First-principles data

When MgGeN2 (space group R-3m) is calculated with SevenNet-0 (machine-learned potential), the K_0 is 187 GPa. We ran PET-OMat-S (machine-learned potential) on HfTi2N3 (space group I4/mmm, tetragonal) (remark: without LO-TO splitting) and found that its ω_max(Γ) is 587 cm^-1. When hcp Y (-0.75% isotropic strain within the (11-20) plane) is calculated with MEAM (force field), the strain energy E_s is 0.977 meV/atom and the direction-averaged in-plane stress σ_ip (positive for tension) is -0.631 GPa. When unstrained ZnO (P63mc) is measured, the band gap is 3.4 eV (0 K). When ZnO (-2.25% isotropic strain within the (0001) plane) is calculated with GW (G0W0@PBE), the calculated minimum direct energy gap is 2.001 eV. When B2 BeRh is calculated with LDA, the D(E) averaged from about 0.4 eV below to about 0.4 eV above E_F is 0.601 states/eV per atom. When Ba3CdF8 (space group Pm-3m, cubic) is calculated with PBEsol, the K_0 is 71 GPa. We ran PBEsol on BeZnS2 (space group P-4m2, tetragonal) and found that its elastic Debye temperature θ_D is 476.6 K. When Mg (P63/mmc) is measured, the shear modulus is 17 GPa (298 K, annealed), the Young's modulus is 45 GPa (hcp, 298 K), the C11 is 59.4 GPa (hcp, single crystal, 300 K, adiabatic), the C12 is 25.9 GPa, the C13 is 21.6 GPa (hexagonal, single crystal) and the C33 is 61.7 GPa (hcp, single crystal, 298 K). We ran PET-OMAD-S (machine-learned potential) on alpha-Mg and found that its polycrystalline shear modulus in the Voigt-Reuss-Hill approximation is 19.65 GPa, its Hill-averaged Young's modulus is 49.75 GPa, its C11 is 62.87 GPa, its C12 is 25.17 GPa, its C13 is 18.91 GPa and its C33 is 67.65 GPa. As measured, AgBr (Fm-3m) at ambient pressure has a band gap of 2.7 eV (indirect). When rocksalt AgBr (pressure: 6 GPa) is calculated with GW (G0W0@PBE), the calculated E_gap is 1.71 eV. We ran PBEsol on WRuSi (space group F-43m, cubic) and found that its K_0 is 244 GPa. We ran PBEsol on LiScS2 (space group R-3m) and found that its polycrystalline shear modulus in the Voigt-Reuss-Hill approximation is 40.02 GPa, its Hill-averaged Young's modulus is 98.08 GPa, its C11 is 138.1 GPa, its C12 is 34.31 GPa and its C13 is 27.45 GPa. We ran LDA on Cs2SnBr4Cl2 (space group I4/mmm, tetragonal) and found that its calculated E_gap is 1.38 eV. We ran TPSS on BeAl2C2 (space group P-3m1, trigonal) and found that its calculated E_gap is 1.10 eV. When Zn2SSe (space group P-4m2, tetragonal) is calculated with r2SCANh, the calculated E_gap is 2.89 eV. In the lab, Lu (P63/mmc) shows a shear modulus of 27.2 GPa (single crystal, Hill average of measured single-crystal constants), a Young's modulus of 68.6 GPa, a C11 of 86.23 GPa (single crystal, ultrasonic), a C12 of 32 GPa (single crystal) and a C13 of 27.8 GPa (hcp, single crystal, 198 K). We ran PBEsol on hcp Lu and found that its D(E) averaged from about 0.2 eV below to about 0.2 eV above E_F is 1.627 states/eV per atom, its polycrystalline shear modulus in the Voigt-Reuss-Hill approximation is 35.95 GPa, its Hill-averaged Young's modulus is 87.06 GPa, its C11 is 99.73 GPa, its C12 is 29.24 GPa and its C13 is 23.16 GPa. Measurements on unstrained HfN (Fm-3m) find a volume of 11.53 Å³/atom (diffraction). When delta-HfN (+1% axial strain in the [001] direction) is calculated with r2SCAN, the V/N is 11.7 A^3/atom.